compound	space group	case	method	remark	result	lab value
TaIr	I4₁/amd	(100) face, thickness t = 9.7 Å	r²SCAN	-	mean distance to the nearest neighbour 2.686 Å; distance between the film's outermost nuclei 7.652 Å; shortest distance between two atoms 2.656 Å	-
Sc₂TeS	P6₃/mmc	(112̄0) face, thickness t = 7.6 Å	GGA-PBEsol	-	density of states within about 0.4 eV of the Fermi level 0.717 states/eV per atom	-
TmPt₃	Pm3̄m	(111) face, thickness t = 4.7 Å	LDA (VWN)	doubtful	density of states within about 0.2 eV of the Fermi level 4.401 states/eV per atom	-
Cd₂ZnTe₃	P1	V_Zn×, 36 atoms per supercell, pure elements as reference	GGA-PBEsol	-	formation energy 2.24 eV	-
Au₂CuSn₃	P312	Cu_Au× (next to 2 Cu and 6 Sn), 36 atoms per supercell, pure elements as reference	SevenNet-l3i5 (machine-learned potential)	-	formation energy 0.38 eV	-
Sr₂Hf₃O₈	C2/m	-	HSE	-	lattice constant a 11.86 Å; lattice constant b 6.519 Å; lattice constant c 5.457 Å	-
MoMn₂Al	P4/mmm	(110) face, thickness t = 8.3 Å	r²SCAN	doubtful	density of states within about 0.2 eV of the Fermi level 0.651 states/eV per atom; spin polarisation near the Fermi level -0.23 %; largest spin moment on one atom 3.688 μB	-
Zn4S3Te	R3m	-	HSE	-	computed widest gap near the Fermi level 1.103 eV; computed gap between filled and empty levels 1.103 eV	-
thortveitite-type indium germanate	-	Si_Ge, 1 in every 6 substituted	HSE	-	lattice constant a 6.654 Å; lattice constant b 8.813 Å; lattice constant c 4.911 Å; mean distance from the doped site to its 4 nearest neighbours 1.636 Å; change in volume per atom -1.464 %	-
NbMoS₂Se₂	C2/m	-	r²SCAN+D3(BJ)	-	lattice constant a 25.55 Å; lattice constant b 3.327 Å; lattice constant c 5.747 Å; density 5.682 g/cm³; mean distance to the nearest neighbour 2.458 Å; β of the conventional cell 100.5 °	-
Sc2AuGa3	P3m1	(11-20) surface, 4.3 Å film	AM05	doubtful	density of states within about 0.2 eV of the Fermi level 0.875 states/eV per atom	-
cesium selenide	Fdd2	(010) face, thickness t = 4.8 Å	PBEsol+D3(BJ)	doubtful: it includes the strain energy of another functional's geometry	surface energy 0.22 J/m²	-
Y₆ScGaN₈	R3̄m	V_Y× (site 3 of 3), 48 atoms per supercell, pure elements as reference	mBEEF	doubtful: it includes the strain energy of another functional's geometry	formation energy 9.11 eV	-
Ta₂AuAl	P4mm	(110) face, thickness t = 6.0 Å	r²SCAN	-	surface energy 2.04 J/m²	-
YSeF	P21/m	P substituting for Se (site 1 of 4), 12.5% P	GGA-PBEsol	doubtful: the moment doesn't fit the electron count, so bands are partly filled on this k-mesh	net spin moment of the cell 0.600 μB; largest spin moment on one atom 0.282 μB	-
Na₂YScSe₄	P2/m	Y_Na× (site 1 of 2), 32 atoms per supercell, pure elements as reference	r²SCAN+D3(BJ)	-	formation energy -0.33 eV	-
Ta₃Si₅C₈	P3m1	Ge_C (site 3 of 8), Ge doping level: 12.5%	SCAN	-	density of states within about 0.4 eV of the Fermi level 0.302 states/eV per atom	-
silver gallium sulfide	Pmn2₁	(010) face, thickness t = 15.8 Å	GGA-PBEsol	-	surface energy 0.30 J/m²	-
Y₃ZnGa₃Ge₂	P31m	-	vdW-DF3-opt2	-	density of states within about 0.4 eV of the Fermi level 0.402 states/eV per atom	-
EuCoGe₃	I4mm	Sb_Ge (6-fold site), 1 in every 15 substituted	GGA-PBEsol	-	density of states within about 0.4 eV of the Fermi level 1.378 states/eV per atom; spin polarisation near the Fermi level 73.72 %; net spin moment of the cell 33.47 μB; largest spin moment on one atom 6.673 μB	-
ZrTi₃V₂Si₆	Pm	-	HSE	-	density of states within about 0.4 eV of the Fermi level 0.475 states/eV per atom	-
HfZr₄Zn₅	P4/mmm	(110) face, thickness t = 4.6 Å	optB88-vdW	doubtful: it includes the strain energy of another functional's geometry	surface energy 1.80 J/m²	-
TiRhPdCu	Pmmm	Zr_Ti, 1 in every 8 substituted	r²SCAN+SOC	-	density of states within about 0.4 eV of the Fermi level 0.373 states/eV per atom	-
MgAl₁₁N₈As₄	P3m1	middle pair	OFR2	doubtful: it includes the strain energy of another functional's geometry	interaction energy of the pair (negative for attraction) 0.621 eV	-
Mo₂SeTe₃	P2/m	As_Se, 1 in every 4 substituted	r²SCAN+rVV10	doubtful	substitution energy 1.34 eV	-
Cd3ZnO4	Cmmm	neutral Zn-on-Cd antisite (site 1 of 2), 32-atom cell, from the pure elements	LDA	doubtful: it includes the strain energy of another functional's geometry	formation energy -0.30 eV	-
Ru₃Rh	Imm2	(100) face, thickness t = 5.4 Å	HSEsol	-	work function 4.65 eV	-
orthorhombic AgCNS	-	Te_S, 1 in every 8 substituted	HISS+SOC	-	computed widest gap near the Fermi level 3.615 eV; computed gap between filled and empty levels 3.615 eV	AgCNS (C2/c): band gap 3.4 eV (powder, nanostructure, diffuse reflectance)
Fe₄Ni₅	I4/mmm	-	MACE-MPA-0 (machine-learned potential)	-	elastic constant C44 117.4 GPa; Poisson's ratio (Hill average) 0.312; longitudinal speed of sound in a polycrystal 5.841 km/s; transverse speed of sound in a polycrystal 3.053 km/s; elastic Debye temperature 451.4 K	-
GaAl₃P₂As₂	Cmm2	-	DD-r²SCANH	-	computed widest gap near the Fermi level 2.158 eV; computed gap between filled and empty levels 2.158 eV	-
InSbSnS	R3m	-	GGA-PBEsol	-	computed gap between filled and empty levels 0.000 eV	-
CsO₃Br	R3m	S_Br, 1 in every 9 substituted	HSE	-	lattice constant a 6.567 Å; lattice constant c 8.571 Å; mean distance from the doped site to its 3 nearest neighbours 1.472 Å; change in volume per atom 0.098 %	-